DFT results

crystal & space group & case & method & remark & result & experiment \\
\hline
HfO$_{8}$Zr$_{3}$ & P2 & - & SCAN & - & m$_{h}$* (harmonic average over directions) 2.173 m_e & - \\
bcc Pt & - & - & RPBE & doubtful: it includes the strain energy of another functional's geometry & energy relative to the face-centred cubic (fcc) structure 99.12 meV/atom & - \\
NbO$_{4}$Ru & Cmmm & ε$_{biax}$ = +2.4% in the (100) plane & PET-OMat-S (machine-learned potential) & - & average volume per atom 12.0 Å³/atom & - \\
FFe$_{2}$N & R$\bar{3}$m & - & PBEsol & - & total magnetic moment per atom 0.72 Bohr magnetons per atom & - \\
HfPtSi$_{2}$ & Pmc2$_{1}$ & ε$_{biax}$ = -3.6% in the (010) plane & LDA & doubtful: it relaxed to a cell whose proportions differ from the given one's by over 8% & density of states within about 0.2 eV of the Fermi energy 0.430 states/eV per atom; energy difference ΔE with respect to the unstrained lattice 26.98 meV/atom; avg. in-plane stress (+ = tension) -8.262 GPa & - \\
Ge$_{3}$SiSn$_{2}$ & Imm2 & ε$_{biax}$ = +0.5% in the (001) plane & rSCAN & - & density of states within about 0.2 eV of the Fermi energy 0.026 states/eV per atom & - \\
CaPbZr2O6 & P4/mmm & - & r2SCAN & - & heat of formation -3.03 eV/atom & - \\
CdS & P$\bar{6}$m2 & - & PBE+D3(BJ) & - & theoretical density 5.866 g/cm3; ⟨d$_{NN}$⟩ 2.743 Å; a-axis length 3.720 Å; c lattice constant 3.413 Å; minimum Cd–neighbor distance d$_{min}$ 2.743 Å & CdS (wurtzite, zincblende): density = 4.82 g/cm³ (300 K) \\
GeN$_{8}$Si$_{2}$Sn$_{3}$ & Pm & ε$_{biax}$ = +1.5% in the (001) plane & PBEsol & - & theoretical direct gap E$_{g}$,dir 1.367 eV & - \\
Ga$_{2}$N$_{4}$ScY & R3m & - & PBE & - & heat of formation -0.81 eV/atom & - \\
AsIn$_{4}$P$_{2}$Sb & Pmm2 & - & r2SCAN & - & a-axis length 4.327 Å; b-axis lattice constant 4.328 Å; c lattice constant 12.23 Å; theoretical density 5.206 g/cm3; ⟨d$_{NN}$⟩ 2.627 Å & - \\
Co$_{3}$RhSi$_{4}$ & R3 & ε$_{biax}$ = +1.6% in the (0001) plane & PBE & - & average volume per atom 11.7 Å³/atom & - \\
Pd5IrGeSi2 & Amm2 & - & PET-OMAD-S (machine-learned potential) & - & average volume per atom 14.3 Å³/atom & - \\
PbS$_{2}$Sn & P4/mmm & strained +3% in shear between [110] and [001] & MACE-MPA-0 (machine-learned potential) & - & lowest zone-centre optic mode frequency (negative when imaginary) -104.3 cm-1 & - \\
CoNi$_{2}$PtSi$_{4}$ & P2$_{1}$/m & ε$_{biax}$ = -0.8% in the (001) plane & GFN1-xTB (tight binding) & doubtful: it relaxed to a cell whose proportions differ from the given one's by over 8% & energy difference ΔE with respect to the unstrained lattice 0.970 meV/atom; avg. in-plane stress (+ = tension) -1.339 GPa & - \\
fcc Fe & Fm$\bar{3}$m & - & PET-OMat-S (machine-learned potential) & not the ground state & bulk modulus 105 GPa & bulk modulus = 127 GPa (fcc, zero-pressure value from linear pressure fit, synchrotron X-ray diffraction) \\
GaIn$_{3}$S$_{4}$ & I422 & P = 0.5 GPa & PBE0@PBE & - & theoretical band gap E$_{g}$ 1.27 eV & - \\
CdCuO$_{2}$ & P3m1 & - & MACE-MPA-0 (machine-learned potential) & without LO-TO splitting & maximum zone-center phonon frequency (no LO-TO splitting) 465 cm-1 & - \\
Ba$_{2}$O$_{6}$PbW & I4/m & - & r2SCAN & - & m$_{h}$* (harmonic average over directions) 0.412 m_e & - \\
WMoRu6 & P-6m2 & -2% biaxial strain in the (0001) plane & PBE & - & density of states within about 0.2 eV of the Fermi energy 0.965 states/eV per atom & - \\
Zn4TeSe3 & P-43m & - & PBEsol & - & electron effective mass 0.09 m_e & - \\
In$_{2}$Mg$_{5}$ & C2/m & - & PBE & - & density of states within about 0.4 eV of the Fermi energy 0.356 states/eV per atom & - \\
NiPtW$_{2}$ & Pmm2 & - & PET-OMat-S (machine-learned potential) & - & Voigt–Reuss–Hill shear modulus 98.21 GPa; VRH-averaged elastic modulus E 262.3 GPa; ν (Hill average) 0.335; polycrystalline P-wave velocity 4.737 km s⁻¹; polycrystalline shear wave velocity 2.358 km s⁻¹; Debye temperature Θ$_{D}$ from the average sound velocity 322.2 K & - \\
Bi$_{2}$Se$_{2}$Te & - & isolated sheet & PBE & - & E$_{vac}$ − E$_{CBM}$ 4.89 eV & - \\
M'-YTaO4 & P2/c & -1.2% biaxial strain in the (001) plane & PBEsol & - & average volume per atom 11.9 Å³/atom & unstrained YTaO4 (P2/c): volume = 12.25 Å³/atom (diffraction) \\
Ge$_{2}$SSe & P2$_{1}$/m & -2.4% uniaxial strain parallel to [100] & rev-vdW-DF2 & - & m$_{h}$* (harmonic average over directions) 0.497 m_e; energy difference ΔE with respect to the unstrained lattice 1.021 meV/atom; axial stress under uniaxial loading (tensile positive) -0.570 GPa & - \\
Ge$_{9}$Si & I$\bar{4}$m2 & strained +0.75% in shear between [100] and [001] & Tersoff (force field) & - & lowest zone-centre optic mode frequency (negative when imaginary) 81.50 cm-1 & - \\
HgPb$_{6}$Se$_{8}$Zn & P2/m & - & GFN1-xTB (tight binding) & without LO-TO splitting & maximum zone-center phonon frequency (no LO-TO splitting) 196 cm-1 & - \\
InVNAs & P3m1 & - & PBE & - & total magnetic moment per atom 0.27 Bohr magnetons per atom & - \\
Br$_{3}$CsPb & Amm2 & -1.2% uniaxial strain parallel to [010] & LDA & - & m$_{h}$* (harmonic average over directions) 0.206 m_e & unstrained Br3CsPb (Pnma): hole mass = 0.26 m_e (angle-resolved photoelectron spectroscopy) \\
2H-S$_{2}$W & P6$_{3}$/mmc & ε$_{biax}$ = -1.5% in the (0001) plane & optB88-vdW & - & lowest zone-centre optic mode frequency (negative when imaginary) 32.37 cm-1 & - \\
O$_{9}$Ru$_{2}$SnSr$_{3}$ & Cmmm & - & PBEsol & doubtful: it includes the strain energy of another functional's geometry & heat of formation -2.07 eV/atom & - \\